{"formula": "NbWSe2Te2", "sg": "P3m1", "xc": "PBE+D3(BJ)", "density of states within about 0.4 eV of the Fermi level [states/eV per atom]": 0.468}
{"formula": "CuO(101) slab", "sg": "P42/mmc, tetragonal", "case": "slab thickness = 5.1 Å", "xc": "RPBE", "remark": "doubtful: it includes the strain energy of another functional's geometry", "surface energy [J/m2]": 0.7}
{"formula": "silver subfluoride (Ag2F)", "sg": "P-3m1, trigonal", "xc": "PBEsol", "density of states within about 0.4 eV of the Fermi level [states/eV per atom]": 0.116}
{"formula": "Tl3NSe2S", "sg": "Cm", "xc": "r2SCAN", "mean electron effective mass [m_e]": 0.46}
{"formula": "PtPdTe2S2", "sg": "Pm, monoclinic", "xc": "r²SCAN+D3(BJ)", "remark": "doubtful: the cell's symmetry or starting geometry may have kept it from a lower structure", "lattice constant a [Å]": 4.851, "lattice constant b [Å]": 3.813, "lattice constant c [Å]": 6.660}
{"formula": "GeCSi6(010) slab", "sg": "Cm, monoclinic", "case": "slab thickness = 3.7 Å", "xc": "PBE", "surface energy [J/m2]": 0.9}
{"formula": "Li4AgCl5", "sg": "I4/mmm", "case": "Se substituting for Cl (next to 1 Ag and 5 Li), 10% Se", "xc": "PBE", "remark": "doubtful", "net spin moment of the cell [μB]": 0.918, "largest spin moment on one atom [μB]": 0.282}
{"formula": "wurtzite AlN(10-10) slab", "case": "slab thickness = 16.3 Å", "xc": "PBE", "surface energy [J/m2]": 2.2}
{"formula": "SnSi4C5", "sg": "I-4m2, tetragonal", "case": "Sb substitutional on Sn, 1 out of 5", "xc": "PBE", "calculated widest gap near the Fermi level [eV]": 1.146, "calculated gap between filled and empty levels [eV]": 0.000}
{"formula": "CsCl-type CsI", "experiment": "band gap = 6.4 eV (host lattice of activated phosphor)", "xc": "r2SCAN", "calculated band gap [eV]": 4.6}
{"formula": "211 MAX phase Ti2AlC(11-20) slab", "case": "slab thickness = 7.7 Å", "xc": "PET-OMAD-S (machine-learned potential)", "surface energy [J/m2]": 2.6}
{"formula": "LaYO3(11-20) slab", "sg": "P-3m1, trigonal", "case": "slab thickness = 3.8 Å", "xc": "PBE", "calculated band gap [eV]": 3.3}
{"formula": "SnGe2C3", "sg": "Cc, monoclinic", "xc": "r2SCAN", "calculated widest gap near the Fermi level [eV]": 1.685, "calculated gap between filled and empty levels [eV]": 1.685}
{"formula": "HfSSe", "sg": "P21/m, monoclinic", "case": "2D sheet, 3 layers thick", "xc": "r²SCAN+D3(BJ)", "hole mass (harmonic mean over directions) [m_e]": 0.227}
{"formula": "ScInAlN3", "sg": "P3m1, trigonal", "case": "Pb substitutional on In, 1 out of 4", "xc": "PBE", "remark": "doubtful: the moment doesn't fit the electron count, so bands are partly filled on this k-mesh", "net spin moment of the cell [μB]": 0.626, "largest spin moment on one atom [μB]": 0.125}
{"formula": "Ta3Nb3As2P4", "sg": "Cm", "xc": "r2SCAN", "calculated band gap [eV]": 0.0}
{"formula": "Na2CoRuO4", "sg": "C2/m, monoclinic", "xc": "r2SCAN", "net magnetic moment [μB/atom]": 0.6}
{"formula": "In5P4As(11-20) slab", "sg": "R3m, rhombohedral", "case": "slab thickness = 4.2 Å", "xc": "PBE", "electron affinity [eV]": 3.6}
{"formula": "SrNiO2", "sg": "Cmcm, orthorhombic", "experiment": "volume = 14.34 Å³/atom (diffraction)", "xc": "PET-OMat-S (machine-learned potential)", "volume [Å³/atom]": 14}
{"formula": "3R-MoSe2", "case": "2D sheet, 3 layers thick", "xc": "PBE+D3(BJ)", "remark": "doubtful", "electron affinity [eV]": 4.1}
{"formula": "zinc-blende GaAs(110) slab", "case": "slab thickness = 16.3 Å", "experiment": "bulk GaAs (F-43m): band gap = 1.4 eV (300 K)", "xc": "r²SCAN+D3(BJ)+SOC", "calculated smallest direct gap [eV]": 1.010}
{"formula": "Al3As2Sb(11-20) slab", "sg": "P3m1, trigonal", "case": "slab thickness = 4.1 Å", "xc": "PBEsol", "ionization energy [eV]": 5.5}
{"formula": "Fe2AsCl", "sg": "P4mm, tetragonal", "case": "2D sheet, 1 layer thick", "xc": "PBE+D3(BJ)", "cleavage energy [J/m2]": 0.4}
{"formula": "SnSi3O8", "sg": "Cmmm, orthorhombic", "case": "neutral missing O atom (next to 1 O, 2 Si and 1 Sn), 24-site supercell", "xc": "PBEsol", "mean outward shift of the defect site's first shell of neighbours [Å]": -0.212, "largest shift of a host atom [Å]": 0.776}